InBPAs (R3m, no. 160), at a pressure of 7.5 GPa by PBE+D3(BJ) => volume 16.2 Å³/atom
tetragonal WO$_3$ (P4/nmm, no. 129) by SevenNet-0 (machine-learned potential) => volume 14.4 Å³/atom [measured: volume 13.83 Å³/atom (diffraction)]
tetragonal Ge1 O6 Ru1 Sr2 (I4/m), lattice fixed to that of Sr2RuSnO6 by PBE (remark: doubtful: so small a gap may close between the k-points) => computed band gap 0.08 eV
TaNbRu2 (P4mm), +3% biaxial strain in the (110) plane by PBEsol => volume 15.9 Å³/atom
trigonal ordered CdS0.25Se0.25Te0.5 (#156), -1% strain applied along the [0001] axis by optB88-vdW (remark: doubtful: the gap is so narrow that the bands may be crossed or inverted) => computed band gap 0.07 eV
Ti$_2$BiNaO$_6$ (R3, no. 146), uniaxial strain ε = +1.6% along [0001] by HSE06 => computed band gap 4.11 eV [measured: unstrained Bi0.5Na0.5TiO3 (rhombohedral perovskite, R3c): band gap 3.3 eV]
NiPtV (C2/c, no. 15), biaxial ε$_∥$ = -1.2%, (001) plane by PBEsol => density of states within about 0.2 eV of the Fermi level 0.775 states/eV per atom, energy relative to the unstrained cell 6.441 meV/atom, mean in-plane stress, positive in tension -6.780 GPa
Sn$_2$Ag$_5$Hf (Pmm2, no. 25), biaxial ε$_∥$ = -1%, (100) plane by r2SCAN => lattice constant a 4.752 Å, lattice constant b 5.832 Å, lattice constant c 5.555 Å, density 10.30 g/cm³, mean distance to the nearest neighbour 2.900 Å, shortest distance from Hf to its first shell of neighbours 2.932 Å
Pt$_2$Ni (Fm$\bar{3}$m, no. 225) by revPBE => computed band gap 0.00 eV
HfNb2CN2 (P3m1), +6.75% shear strain between [1-100] and [0001] by PBE => density of states within about 0.2 eV of the Fermi level 0.402 states/eV per atom
NbTaS$_5$ (P2$_1$/m, no. 11) by MACE-MPA-0 (machine-learned potential) (remark: doubtful: it relaxed to a cell whose proportions differ from the given one's by over 8%) => volume 31.0 Å³/atom
NbTiSi$_4$ (F222, no. 22), biaxial ε$_∥$ = -0.75%, (001) plane by PBEsol => lattice constant a 4.741 Å, lattice constant b 8.183 Å, lattice constant c 8.608 Å, density 5.034 g/cm³, mean distance to the nearest neighbour 2.535 Å, shortest distance from Ti to its first shell of neighbours 2.560 Å